Calculated properties

Formula  Symmetry  System  Method  Remark  Result  observed
Ru2NiSi6  P-3m1  -  PBE  -  calculated band gap 0.00 eV  -
trigonal Ag1 I3 Na2  P-3m1  +1.6% (0001) biaxial strain  PBEsol  without LO-TO splitting  maximum zone-center phonon frequency (no LO-TO splitting) 179 cm-1  -
β-tin Si  -  -  PBEsol  -  lowest Γ-point phonon frequency excluding acoustic modes (imaginary reported as negative) 118.7 cm-1  -
L12 MnNi3  Pm-3m  -  PBE  -  mean atomic volume 11.4 Å³/atom  volume = 11.60 Å³/atom (diffraction)
SiC2  P-3m1  -  PET-OMAD-S (machine-learned potential)  -  lowest Γ-point phonon frequency excluding acoustic modes (imaginary reported as negative) 186.7 cm-1  -
monoclinic ordered W0.5Mo0.5S0.75Se1.25  Cm  +1% (100) biaxial strain  PBE+D3(BJ)  doubtful  effective mass of electrons 0.57 m₀  -
tetragonal ordered CsGe0.5Sn0.5Cl3  P4/mmm  -  PBEsol  -  lowest Γ-point phonon frequency excluding acoustic modes (imaginary reported as negative) -149.0 cm-1  -
monoclinic Al5 Ga1 N3 P3  Cm  -  MACE-MPA-0 (machine-learned potential)  -  Voigt–Reuss–Hill shear modulus 43.34 GPa; VRH-averaged elastic modulus E 114.8 GPa; νH 0.324; empirically estimated Vickers hardness 6.544 GPa; polycrystalline longitudinal sound velocity 7.307 km s⁻¹; transverse wave speed cT in a polycrystalline solid 3.726 km s⁻¹  -
HfNb  R-3m  -  PBE  doubtful: it includes the strain energy of another functional's geometry  relative energy vs. the C2/m polymorph 32.92 meV/atom  -
orthorhombic ordered BaZr0.5Ti0.5O3  Pmm2  -2.25% (001) biaxial strain  AM05  doubtful  directional harmonic mean hole mass ⟨1/mh*⟩⁻¹ 1.341 m₀  -
AgS4Br  I41/a  -  PBEsol  -  formation energy per atom 0.25 eV/atom  -
VMoSSeTe2  P3m1  at 1.5 GPa  WC  -  mean density of states in a window of roughly ±0.4 eV centred on EF 0.373 states/eV per atom; spin polarization P close to the Fermi level -21.65 %; maximum local spin moment 0.637 μB  -